zinc-blende gallium(III) nitride by hybrid DFT (HSE06) -> volume 11.4 Å³ per atom [measured: GaN (P63mc): volume = 11.52 Å³/atom (diffraction)]
BaZn2Bi2 (I4/mmm) by DFT (r2SCAN) -> volume 29.5 Å³ per atom
Ti2B2S (P6_3/mmc) by r2SCAN+rVV10 -> volume 10.8 Å³ per atom
Li2HgIn2 (I4/mmm) by r2SCAN+rVV10 -> volume 19.8 Å³ per atom